Calculated properties

MgHfO2(OH)2 (P21/c), (100) surface; r²SCAN+rVV10; surface energy σ 1.38 J/m²
SrTe (P63/mmc); DFT-HSE06; theoretical band-gap energy 2.64 eV [observed: SrTe (Fm-3m): smallest direct gap 3.6 eV (optical spectroscopy)]
Sb2Te2S (R-3m), start: r²SCAN; G0W0's levels and their symmetry (from r²SCAN, with HSE06's spin-orbit coupling); classification margin from one-shot GW 0.01 eV; E_inv (G0W0, negative for inverted bands) -0.01 eV
SrNbO2 (R-3); DFT-r2SCAN; net magnetization 0.08 μB per atom
HfTiSe3 (C2/m); r²SCAN+rVV10; max. atomic moment 1.16 μB; Js 0.00 T; absolute spin polarisation at the Fermi level 57 %; energy advantage of parallel spin alignment over the best alternative arrangement -20 meV per magnetic atom
La2CuSiN4 (P1); DFT-r2SCAN; max. atomic moment 0.15 μB; Js 0.00 T; absolute spin polarisation at the Fermi level 25 %; energy advantage of parallel spin alignment over the best alternative arrangement -46 meV per magnetic atom
Cu2CoScO5 (C2/m); r²SCAN+U; ΔHf -1.72 eV/atom
Sr8Ni4O15 (Pmmm); r²SCAN+U; volume per atom 13.3 Å³ per atom